Simulation summary

formula; symmetry; case; theory; result; measured
tetragonal PtCuBe2; P4/mmm; -; r²SCAN+rVV10; ΔH_f -0.41 eV atom⁻¹; -
D023 hafnium trialuminide; I4/mmm; -; phonons alone in r²SCAN, at 300 K; r2SCAN electron mean free path at room temperature 17.0 nm; -
triclinic KBiNb2O7; P1; -; HSE; calculated VBM–CBM gap 4.01 eV; -
hexagonal LuZr2Be3B3; P-6m2; -; r²SCAN; "hyperbolic window width ΔE 0.00 eV; C* value in CIELAB colour space 30; perceptual lightness L* 79; CIELAB red–green component -3; b* 30; lowest principal plasma energy 3.72 eV"; -
orthorhombic Tm2Ir5B4; Fmmm; -; r²SCAN; "density ρ 14.98 g/cm3; signed distance to the hull of all other phases (positive above) -31 meV atom⁻¹; density of states at the Fermi energy 0.28 per eV per atom"; -
LiAgSb; F-43m; -; r²SCAN, for the best-conducting or the mean polarisation; ħω_p of the lowest plasmon (most conductive polarisation or polarisation average) 2.50 eV; -
zinc-blende gallium phosphide; F-43m; -; r²SCAN; "electronic dielectric constant 9.36; lowest zone-centre optical mode frequency 360 cm^-1; ω_max(Γ) with LO–TO splitting 397 cm^-1"; electronic permittivity 9.1 (cubic)
cubic Lu3Th; Pm-3m; -; r²SCAN; "Allen-Dynes logarithmic average frequency ω_ln calculated with the r2SCAN functional 7.8 meV; defect-free London length λ_L with the r2SCAN functional 76 nm; ξ_0 (clean limit, r2SCAN) 190 nm; relative spread of the superconducting gap Δ_k across the Fermi surface in r2SCAN 56 %; λ⟨ω²⟩ (r2SCAN) 45 meV²"; -
tetragonal CsPbClF2; I4mm; -; r²SCAN; electronic dielectric constant 3.11; -
monoclinic iodine monochloride; P21/c; -; HSE06+D3; mean atomic volume 33.2 A^3/atom; volume 35.72 Å³/atom (diffraction)
stannite Cu2HgGeTe4; -; -; HSE; ΔH_f -0.23 eV atom⁻¹; -
orthorhombic NaCaBi; Pnma; temperature: 300; Boltzmann equation in PET-MAD (on a structure that the potential relaxed and DFT didn't); MLIP-BTE mean free path Λ_50 at 50% thermal conductivity accumulation at room temperature 36.6 nm; -